DFT results

| formula | symmetry | method | remark | calculated band gap E_g [eV] | experiment |
|---|---|---|---|---|---|
| HgGa2Si6Se2 | R-3m | TASK | - | 1.41 | - |
| tetragonal Y15Bi4Mg5AsSe15 | P4/mmm, no. 123 | r2SCAN+rVV10 | - | 0.00 | - |
| rhombohedral Y2SnS4 | R-3m, no. 166 | DFT-HSE06 | - | 1.99 | - |
| triclinic Gd5Sc3O12 | P1, no. 1 | DFT-HSE06 | - | 5.90 | - |
| tetragonal Ag2CuAsSe4 | I-42m, no. 121 | DFT-HSE06 | - | 0.39 | - |
| trigonal Al8Ti3N12 | P31m, no. 157 | DFT-PBEsol | - | 1.00 | - |
| KAcS2 | Fd-3m | DFT-HSE06 | - | 3.56 | - |
| tetragonal RuInGa2 | P-42_1m, no. 113 | DFT-HSE06 | - | 0.33 | - |
| rhombohedral ZnGa4P4S | R3m, no. 160 | DFT-HSE06 | - | 2.05 | - |
| orthorhombic Zn3TeSe2 | Imm2, no. 44 | DFT-HSE06 | - | 2.06 | - |
| monoclinic AgCuSb2Se4 | C2/c, no. 15 | DFT-HSE06 | - | 1.45 | - |
| hexagonal BaLa4Si3O13 | P6_3, no. 173 | DFT-HSE06 | - | 6.46 | - |
| cubic ScZrRu2 | Fm-3m, no. 225 | DFT-r2SCAN | - | 0.00 | - |
| rhombohedral LiGeS2 | R-3m, no. 166 | r2SCAN+rVV10 | - | 0.00 | - |
| monoclinic Ti2Ta2O9 | P2/m, no. 10 | DFT-HSE06 | - | 3.07 | - |
| cubic Na16In4SnTe12 | I23, no. 197 | DFT-HSE06 | - | 1.86 | - |
| orthorhombic (NO2)NbF6 | Cmmm, no. 65 | DFT-HSE06 | - | 6.04 | - |
| orthorhombic Cu2SiTe2Se | Cmc2_1, no. 36 | HSE06 with spin-orbit coupling | - | 0.95 | - |
| triclinic Ta2Mo2O11 | P-1, no. 2 | HSEsol | - | 3.09 | - |
| WSb2O6 | Fmm2 | G0W0 with spin-orbit coupling | - | 3.88 | WSb2O6 (P-1): band gap = 2.42 eV (nanostructure, UV-vis absorption edge of a suspension) |
| trigonal CaTa3ON5 | P3_2, no. 145 | DFT-HSE06 | - | 3.07 | - |
| triclinic AuIn3Te5 | P1, no. 1 | DFT-HSE06 | - | 1.05 | - |
| monoclinic TbInF4 | Cm, no. 8 | DD-r2SCANH | 4f levels left out | 4.50 | - |
| monoclinic Cs4NiPdSbP3 | P2_1/m, no. 11 | DD-RSH-CAM with spin-orbit coupling | - | 1.63 | - |